First-principles data

When tetragonal CoNd2RuSi2 [P-4m2] is calculated with r²SCAN (remark: 4f levels left out), the calculated energy gap is 0.00 eV.
We ran HSE06 on monoclinic CrIn7O32V8 [C2/m] and found that its calculated energy gap is 4.21 eV.
When BiKMg (P4/nmm) is measured, the band gap is 0.02 eV (single crystal, 5.2 K, scanning tunnelling spectroscopy). We ran HSE06 on tetragonal BiKMg [P4/nmm] and found that its calculated energy gap is 0.98 eV.
We ran DD-r²SCANH with spin-orbit coupling on tetragonal Cu2MgSnTe4 [I-42m] and found that its calculated energy gap is 0.65 eV.
When tetragonal CaTe3 [P-421m] is calculated with HSE06, the calculated energy gap is 1.13 eV.
We ran HSE06 on tetragonal CaPbTe2 [I41/amd] and found that its calculated energy gap is 1.90 eV.
When orthorhombic AgAsS [Pnma] is calculated with HSE06, the calculated energy gap is 0.60 eV.
We ran r²SCANh on Pb15Tm8GeSb8O48 [P1] (remark: 4f levels left out) and found that its calculated energy gap is 3.74 eV.
When YAg40Sb7S32 [Cm] is calculated with r²SCANh, the calculated energy gap is 1.48 eV.
When orthorhombic CdLa2Ni2 [Cmmm] is calculated with r²SCAN, the calculated energy gap is 0.00 eV.
When monoclinic Al2Se6Zn3 [C2] is calculated with HSE06, the calculated energy gap is 2.86 eV.
We ran HSE06 on monoclinic AsIn3Se3 [Cm] and found that its calculated energy gap is 0.90 eV.
When Mg3CdTe4 (alloy, F-43m) is measured, the band gap is 2.8 eV (film). We ran HSE06 on Mg3CdTe4 [P-4m2] and found that its calculated energy gap is 2.77 eV.
We ran HSE06 on triclinic Ni9O10Zn [P-1] and found that its calculated energy gap is 4.13 eV.
When trigonal Mg2Mn2O9Ta2 [P-3c1] is calculated with HSE06, the calculated energy gap is 4.11 eV.
When CsYZnSe3 (Cmcm) is measured, the optical gap is 2.29 eV (orthorhombic, (001) face). When CsYZnSe3 [Cmcm] is calculated with G0W0 with spin-orbit coupling, the calculated energy gap is 3.72 eV.
We ran GW (G0W0 from r²SCAN) on rhombohedral CdGa4Sb4Se [R3m] (start: r²SCAN) and found that its calculated energy gap is 0.62 eV.
We ran HSE06 on orthorhombic CuKSe4 [P212121] and found that its calculated energy gap is 1.69 eV.
When orthorhombic H3OsZr [Cmcm] is calculated with HSE06, the calculated energy gap is 0.00 eV.
We ran r²SCANh on monoclinic GeHg17Mg18S36 [C2] and found that its calculated energy gap is 1.15 eV.
We ran HSE06 on triclinic B9Rb4S9 [P-1] and found that its calculated energy gap is 4.06 eV.
When tetragonal MgMnTe2 [P-4m2] is calculated with r²SCAN+rVV10, the calculated energy gap is 2.50 eV.
We ran DD-RSH-CAM with spin-orbit coupling on kyawthuite (BiSbO4) [C2/c] and found that its calculated energy gap is 4.90 eV.
When tetragonal Lu16O64PV15 [I-4m2] is calculated with r²SCAN, the calculated energy gap is 3.33 eV.
We ran r²SCANh on orthorhombic Ca23O32Ti4Zn [Cmmm] and found that its calculated energy gap is 4.78 eV.
In the lab, Bi4Ge3O12 (I-43d) shows a band gap of 4.1 eV (eulytite, 298 K, approximate). We ran DD-r²SCANH with spin-orbit coupling on BGO (Bi4Ge3O12) and found that its calculated energy gap is 5.44 eV.
We ran HSE06 on orthorhombic Ba2O4Th [Pbam] and found that its calculated energy gap is 4.54 eV.
We ran HSE06 on monoclinic Cu2SeSnTe3Zn [Cm] and found that its calculated energy gap is 0.52 eV.
When α-P4S7 is calculated with r²SCAN+rVV10, the calculated energy gap is 2.68 eV.
When NdZnSbO [P4/nmm] is calculated with HSE06 (remark: 4f levels left out), the calculated energy gap is 0.85 eV.
We ran HSE06 on Cs2ZnTe2 [Ibam] and found that its calculated energy gap is 3.03 eV.
When monoclinic As5Cs2Ga3O18 [C2/c] is calculated with HSE06, the calculated energy gap is 4.83 eV.